According to GGA-PBEsol, CuAl7 (C2/m) has a density of states N(E) averaged over approximately EF ± 0.2 eV of 0.377 states/eV per atom.
In experiments on unstrained MnLi2O3 (C2/m), the band gap is 2.17 eV (powder, diffuse reflectance). At the RPBE level, layered MnLi2O3 (-0.75% uniaxial strain along [100]) (remark: not the ground state) shows a theoretical band gap Eg of 1.6 eV.
In experiments on SnS (Pnma), the longitudinal speed of sound is 3715 m/s (ultrasonic pulse echo), the transverse speed of sound is 1701 m/s (ultrasonic pulse echo) and the Debye temperature is 190 K (effective lattice temperature seen by Sn, high-temperature region, 119Sn Mössbauer recoil-free fraction). According to GGA-PBEsol, rock-salt SnS (Fm-3m) has a longitudinal wave speed cL in a polycrystal of 4.467 km s⁻¹, a polycrystalline transverse sound velocity of 2.523 km s⁻¹ and a Debye temperature derived from elastic moduli of 291.2 K.
At the GFN1-xTB (tight binding) level, SnSi5C6 (P3m1, No. 156) shows a hole effective mass (harmonic mean over directions) of 1.193 m0, an arithmetic mean of the Voigt and Reuss shear moduli of 123.8 GPa, an E_Hill of 308.1 GPa, a C11 of 396.1 GPa and a C12 of 127.3 GPa.
According to GGA-PBEsol, ordered Cd0.25Hg0.25Zn0.5Te (R3m, No. 160) (+2.25% biaxial strain in the (0001) plane) (remark: doubtful: the gap is so narrow that the bands may be inverted) has an average electron effective mass of 0.02 m0.
According to LDA, Pb2OF2 (C2/m) (remark: doubtful: it includes the strain energy of another functional's geometry) has an enthalpy of formation of -2.0 eV atom⁻¹.
According to GGA-PBE, W2GeSiO8 (P3m1) (remark: doubtful: it includes the strain energy of another functional's geometry) has an enthalpy of formation of -1.7 eV atom⁻¹.
At the MACE-MPA-0 (machine-learned potential) level, Ga2AlP2Sb (P3m1) shows a cell volume per atom of 23 A^3/atom.
According to GGA-PBEsol, ordered Mg0.5Zn0.5Se (R-3m, No. 166) (+1% uniaxial strain along [0001]) (remark: without LO-TO splitting) has a maximum zone-center phonon frequency (no LO-TO splitting) of 284 cm⁻¹.
When YB12 (Fm-3m) is measured, the band gap is 0 eV (a metal, no gap). At the RPBE level, yttrium dodecaboride (Fm-3m, No. 225) shows a theoretical band gap Eg of 0.0 eV.
Experimentally, AlPS4 (P222) has a volume of 23.99 Å³/atom (diffraction). At the r2SCAN+D3(BJ) level, aluminum thiophosphate (P-42c, No. 112) shows a cell volume per atom of 24 A^3/atom.
According to GGA-PBE, ordered HfSn0.5Si0.5O4 (Cmm2, No. 35) has a maximum first-shell O–neighbour separation r_max of 2.113 Å.
At the PBE0@PBE level, ordered Hf0.75Zr0.25O2 (Amm2, No. 38) shows a theoretical Eg (direct) of 7.229 eV.
At the LDA level, SnZnO2 (P4mm, No. 99) (remark: without LO-TO splitting) shows a maximum zone-center phonon frequency (no LO-TO splitting) of 553 cm⁻¹.
According to GW (G0W0 from PBE), InCu2ScO4 (P-3m1, No. 164) has a theoretical band gap Eg of 1.8 eV.
At the RPBE level, Pr3InN (Pm-3m) shows a magnetic moment of 1.5 μB per atom.
At the LDA level, a sheet of GaSe shows a conduction band minimum below the vacuum level of 3.8 eV.
According to PBE+U, VLa3O7 (Cmcm, No. 63) has a lattice parameter along the a axis of 11.17 Å, a lattice parameter b of 7.422 Å and a unit cell dimension c of 7.640 Å.
According to GGA-PBEsol, B5P3As2 (R3m, No. 160) (+1.5% uniaxial strain along [0001]) has an average lateral strain of -0.143 %.
According to r²SCAN, ordered Sn0.5GeSi1.5N4 (C2, No. 5) (-1.6% biaxial strain in the (001) plane) has a strain energy per atom of 8.665 meV per atom and an average in-plane stress (tensile positive) of -7.727 GPa.
According to MACE-MPA-0+D3(BJ) (machine-learned potential), AlCu2InO4 (P-3m1) (-2.4% biaxial strain in the (0001) plane) has a cell volume per atom of 12 A^3/atom.
According to SCAN, WTaC2 (R-3m, No. 166) has a theoretical band gap Eg of 0.0 eV.
At the GGA-PBEsol level, Ga3PNSb (P3m1) shows a mass density of 5.317 g cm⁻³, a mean NN distance of 2.212 Å, a lattice parameter along the a axis of 3.755 Å, a unit cell dimension c of 9.613 Å and an average of the 4 shortest interatomic distances from the N site of 2.146 Å.
At the GGA-PBE level, ordered Sn0.25Si0.75O2 (Immm, No. 71) shows an enthalpy of formation of -2.2 eV atom⁻¹.
According to GGA-PBEsol, cubic perovskite lanthanum titanium trioxide has an enthalpy of formation of -3.3 eV atom⁻¹.
At the GGA-PBE level, Cs2YAuCl6 (Fm-3m) (on the lattice of Rb2YAuCl6) shows a mean NN distance of 2.877 Å and an average of the 12 shortest interatomic distances from the Cs site of 3.803 Å.
At the GGA-PBE level, Sr4In2PN (Amm2) (+2% uniaxial strain along [100]) shows a cell volume per atom of 31 A^3/atom.
Experiment gives unstrained SnCl2 (Pnma) a volume of 26.49 Å³/atom (diffraction). According to vdW-DF, cotunnite-type SnCl2 (Pnma) (+4.5% biaxial strain in the (100) plane) has a cell volume per atom of 31 A^3/atom.
At the revPBE+D3(BJ) level, Sn3N4 (I-43d) shows a cell volume per atom of 14 A^3/atom.
According to PET-OMat-S (machine-learned potential), In2AlAsSb2 (P3m1) (+1% biaxial strain in the (0001) plane) has a cell volume per atom of 33 A^3/atom.
As measured, CuSe (P63/mmc) has a formation enthalpy of -39.5 kJ/mol (298 K). According to PET-MAD-S 1.6 (machine-learned potential), copper monoselenide (Fm-3m, No. 225) has an enthalpy of formation of -0.1 eV atom⁻¹.
At the rev-vdW-DF2 level, ordered Al0.5Ga0.5N (Pmma, No. 51) shows a cell volume per atom of 15 A^3/atom.